First-principles data

At the r²SCAN+rVV10 level, tetragonal Sr4AsP2 (space group I-42d) shows a resistivity × MFP, worst axis of 34.9 ×10⁻¹⁶ Ω m². Experimentally, SrGeO3 (cubic perovskite, Pm-3m) has a smallest direct gap of 3.5 eV and a band gap of 2.7 eV. According to hybrid DFT (HSE06), triclinic SrGeO3 (strontium germanate) (space group P-1) has a theoretical smallest direct band-gap energy E_g,dir of 5.25 eV and a theoretical electronic band gap E_g with SOC included of 5.25 eV. At the DFT (r2SCAN) level, monoclinic ZnAg3La6 (space group P2_1/m) shows a zz component of the Zn electric-field-gradient tensor in its principal axis system of 3.53 ×10²¹ V/m², a Zn quadrupolar asymmetry parameter η_Q of 0.37, a magnitude of the Zn quadrupole coupling constant of 10.4 MHz and a highest NQR transition frequency for Zn of 3.05 MHz. According to hybrid DFT (HSE06), C30H44N2O4 (space group P-1) has a theoretical energy gap of 2.88 eV.